Computed values

Compound  Symmetry  Case  Functional  V/N [Å³ per atom]  expt.
In3 Pd12 Ta1  P4/mmm, no. 123  -  r2SCAN  15.8  -
Pt1 S7 V2  C2/m, no. 12  -  r2SCAN+D4  18.3  -
Ag3 In1 Li1  R-3m, no. 166  -  r2SCAN  17.7  -
Al1 Ru1 Sc1  P4/nmm, no. 129  -  r2SCAN  16.8  -
Na2MnSiO4  Pc  -  r2SCAN+U  13.1  -
Sr3NbO6  P21/c  -  r2SCAN  15.2  -
Be1 Li1 P1  F-43m, no. 216  -  HSE06  12.7  Be1 Li1 P1 (P4/nmm): volume = 13.15 Å³/atom (diffraction)
Ti6CO2  P-31m  -  r2SCAN  12.4  -
Mn2 Se6 Zr1  P-3m1, no. 164  -  r2SCAN+rVV10  22.5  -
Al2 In1 N3  Cmc2_1, no. 36  -  HSE06+D3  11.5  -
Mg8 O32 P8 Sr3 V1  P-3, no. 147  -  PBE0  13.4  -
Cl1 Cu3 S3 Te1  R3m, no. 160  -  r2SCAN  20.0  volume = 20.34 Å³/atom (293 K, diffraction)
B1 Cu1 Hg2 S4  I-4, no. 82  -  r2SCAN  19.2  -
Sm3Bi5O12  P1  -  HSE06  17.2  -
Mg2HgTe3  P3m1  -  r2SCAN+rVV10  33.9  -
Fe64Si63Sb  Pm-3m  no spin  r2SCAN  10.2  -